Computed values

1. rhombohedral Bi1 Fe1 O6 Ru1 Ti1 (R3): DFT-PBEsol volume 11.4 Å³/atom
2. HfZrTiN3 (Imm2), (010) surface, 6.7 Å film: DFT-PBE work function 2.48 eV
3. orthorhombic Ge2 Se1 Te1 (Pmc21): r2SCAN+rVV10 (remark: doubtful: two programs disagree under rev-vdW-DF2) mean electron mass 0.24 m_e
4. monoclinic Ge1 O4 Si1 (P21), (100) surface, 4.3 Å slab: MACE-MPA-0 (machine-learned potential) surface energy 0.46 J/m2
5. MgIrAl2 (Fm-3m), neutral Mg-on-Al antisite, 32-atom cell: DFT-PBE mean outward shift of the defect site's first shell of neighbours 0.043 Å, largest shift of a host atom 0.074 Å
6. AuCu3-type LuGa3, neutral Ga self-interstitial (Ga(i)), 32-atom cell, Lu-rich growth conditions: DFT-r2SCAN (remark: doubtful) defect formation energy 1.68 eV
7. Ga3AlP3As (R3m), (11-20) surface, 7.8 Å film: DFT-PBEsol electron affinity 4.26 eV
8. δ′-Ti2N (I41/amd): DFT-PBEsol density of states within about 0.4 eV of the Fermi level 0.493 states/eV per atom
9. Ti2VMoN2 (Imm2): DFT-PBEsol energy of formation -1.09 eV/atom
10. Sn2S2SeTe (P3m1), As substituting for Te, 1 in 4: PBE+D3(BJ) density of states within about 0.4 eV of the Fermi level 0.255 states/eV per atom
11. tetragonal Al2 Cd1 O4 (I41/amd), Li replacing Cd (LiCd), site fraction 1/4: RPBE (remark: doubtful: it includes the strain energy of another functional's geometry) substitution energy -0.20 eV
12. Mo1 Re1 S7 Se1 W2, two-dimensional structure: MACE-MPA-0 (machine-learned potential) energy of mixing from W2MoReS8 and W2MoReSe8 as such sheets -3.638 meV/atom
13. CoNiCu (P3m1): DFT-PBE density of states within about 0.4 eV of the Fermi level 1.099 states/eV per atom, spin polarisation near the Fermi level -65.35 %, largest spin moment on one atom 1.654 μB
14. rutile TiO2 (P42/mnm), (100) surface, 7.0 Å slab: DFT-PBE ionization energy 7.76 eV; vs observed: TiO2 (P42/mnm): ionisation energy 7.36 eV (single crystal, (001) face, photoelectron spectroscopy)
15. Ag4SO (P-43m): BLYP hole mass (harmonic mean over directions) 0.729 m_e, shear modulus (Hill average) 3.16 GPa, Young's modulus (Hill average) 9.26 GPa, elastic constant C11 52.04 GPa, elastic constant C12 45.39 GPa, elastic constant C44 3.05 GPa
16. FeCoB2 (Pmn21), (100) surface, 9.0 Å film: DFT-PBEsol net moment 0.28 μB/atom
17. MoSi2-type Hf2Cu (I4/mmm), (100) surface, 6.3 Å film: DFT-PBE density of states within about 0.2 eV of the Fermi level 1.104 states/eV per atom
18. cubic Mg1 O1 (Fm-3m), neutral Li in an interstitial position (Li(i)), periodic cell with 54 atoms: DFT (LDA) largest shift of a host atom 0.224 Å
19. tetragonal Ag2 Au1 Ti1 (P4/mmm), (110) surface, 9.5 Å slab: DFT-PBEsol mean distance to the nearest neighbour 2.801 Å, distance between the film's outermost nuclei 7.698 Å, shortest distance between two atoms 2.791 Å
20. trigonal In3 Ni2 (P-3m1), (0001) surface, 16.1 Å slab: PET-OMat-S (machine-learned potential) surface energy 0.95 J/m2
21. trigonal Hg1 Te1 (P3221), As replacing Te (AsTe), site fraction 1/12: DFT-r2SCAN lattice constant a 4.634 Å, lattice constant c 10.24 Å, mean distance from the doped site to its 2 nearest neighbours 2.548 Å, change in volume per atom -4.098 %
22. orthorhombic Si2 Ti1 Zr1 (Pmn21), (010) surface, 20.1 Å slab: DFT (LDA) density of states within about 0.2 eV of the Fermi level 0.477 states/eV per atom
23. Ga5P4As (Cm): DFT-PBEsol calculated widest gap near the Fermi level 1.245 eV, calculated gap between filled and empty levels 1.245 eV; vs observed: Ga5P4As (alloy, F-43m): band gap 2.2 eV (300 K)
24. Ga2SeS (Pmn21): rSCAN volume 24.6 Å³/atom